DFT results

## Cr2GaCuSe6 (space group R3, rhombohedral), ε_[0001] = +0.5%, uniaxial
DFT-PBEsol results
a: 6.348 angstrom
unit-cell edge length c: 16.62 angstrom
crystallographic density Dx: 6.106 g/cm^3
mean nearest-neighbour (NN) spacing: 2.410 angstrom
shortest center-to-vertex distance in the Cr coordination polyhedron: 2.425 angstrom
first-shell Cr bond distance (max.): 2.515 angstrom

## GeTi3O8 (space group R3m), +2.4% biaxial strain in the (0001) plane
GFN1-xTB (tight binding) results
cell volume per atom: 21.5 Å³ per atom

## Al2BiLaO6 (space group P4_2/mcm, tetragonal)
MACE-MPA-0 (machine-learned potential) results
cell volume per atom: 11.2 Å³ per atom

## FeCo (space group P-6m2, hexagonal)
DFT (LDA) results
Debye temperature from elastic wave velocities: 640.3 K

## Ga4Mn (space group Im-3m, cubic)
PET-OMat-S (machine-learned potential) results
E_form: -0.18 eV per atom

## TlZnCoF6 (space group P-31c)
PBE+U results
a: 5.609 angstrom
unit-cell edge length c: 9.040 angstrom

## diamond (carbon)
r²SCAN+rVV10 results
remark: without LO-TO splitting
maximum zone-center phonon frequency (no LO-TO splitting): 1326 cm⁻¹
lab value: highest zone-centre phonon = 1332 cm⁻¹ (diamond, single crystal, T2g, Raman)

## TiGe (space group I-4m2, tetragonal)
r²SCAN+SOC results
calculated band gap: 0.00 eV

## ordered WS1.5Se0.5 (space group P-3m1, trigonal)
optB86b-vdW results
remark: doubtful: it includes the strain energy of another functional's geometry
E_form: -0.87 eV per atom

## sudburyite (PdSb) (space group P63/mmc), at 1 GPa
DFT-PBEsol results
cell volume per atom: 20.0 Å³ per atom
lab value: PdSb (P63/mmc) at ambient pressure: volume = 20.10 Å³/atom (diffraction)

## ordered Sn0.25Ge0.75O2 (space group P2, monoclinic), ε_[001] = +2%, uniaxial
DFT-PBEsol results
a: 4.411 angstrom
lattice constant b: 5.420 angstrom
unit-cell edge length c: 5.010 angstrom
crystallographic density Dx: 6.444 g/cm^3
mean nearest-neighbour (NN) spacing: 1.894 angstrom
shortest center-to-vertex distance in the O coordination polyhedron: 1.861 angstrom

## PbO, sheet
DFT-PBE results
conduction band minimum below the vacuum level: 1.96 eV

## ordered Zr0.5Ti0.5O2 (space group Cmmm, orthorhombic), +0.8% (100) biaxial strain
DFT-PBE results
a: 6.683 angstrom
lattice constant b: 6.833 angstrom
unit-cell edge length c: 3.158 angstrom
crystallographic density Dx: 4.677 g/cm^3
mean nearest-neighbour (NN) spacing: 2.011 angstrom
shortest center-to-vertex distance in the Ti coordination polyhedron: 1.974 angstrom
lab value: unstrained Zr0.5Ti0.5O2 (orthorhombic, Pbcn): density = 5.15 g/cm³ (theoretical density from unit cell)

## GaCrNi2O5 (space group P6_3/mmc, hexagonal)
PBE+U results
cell volume per atom: 11.1 Å³ per atom

## hexagonal gallium monophosphide, +1.5% (11-20) biaxial strain
GFN1-xTB (tight binding) results
min. optical phonon freq. at Γ (imag. as negative): 73.41 cm⁻¹

## LiYOSe (space group P3m1, trigonal)
DFT (LDA) results
directional harmonic mean hole mass ⟨1/mh*⟩⁻¹: 0.580 mₑ

## Nb2CN (space group P4/nmm), -2.4% uniaxial strain along [001]
DFT-r2SCAN results
a: 3.152 angstrom
unit-cell edge length c: 8.720 angstrom
crystallographic density Dx: 8.121 g/cm^3
mean nearest-neighbour (NN) spacing: 2.167 angstrom
shortest center-to-vertex distance in the N coordination polyhedron: 2.197 angstrom
first-shell N bond distance (max.): 2.229 angstrom

## Co2MnP2O8 (space group P2_1/c, monoclinic)
DFT-r2SCAN results
largest single-site spin moment (m_max): 4.590 Bohr magnetons

## ZrPbO2Se (space group P4/mmm, tetragonal), at a pressure of 10 GPa
DFT-PBEsol results
remark: without LO-TO splitting
maximum zone-center phonon frequency (no LO-TO splitting): 503 cm⁻¹

## ordered PbTe0.5S0.5 (space group P4/mmm, tetragonal)
PW91 results
calculated band gap: 0.00 eV

## Co7Si4 (space group P-6m2, hexagonal)
MACE-MPA-0 (machine-learned potential) results
cell volume per atom: 11.4 Å³ per atom

## CuPt-ordered InP0.5As0.5, (10-10)-plane biaxial strain: +3%, cell clamped out of plane
PET-OMAD-S (machine-learned potential) results
strain energy Es: 19.42 meV per atom
mean biaxial stress (tension positive): 3.631 GPa

## Nb7MoN8 (space group Pmm2), +1.6% biaxial strain in the (010) plane
MACE-MPA-0 (machine-learned potential) results
strain energy Es: 7.862 meV per atom
mean biaxial stress (tension positive): 7.241 GPa

## ordered AlSe0.5S0.5 (space group P3m1, trigonal)
DFT (LDA) results
energy per atom referenced to the P-3m1 atomic arrangement: 0.171 meV per atom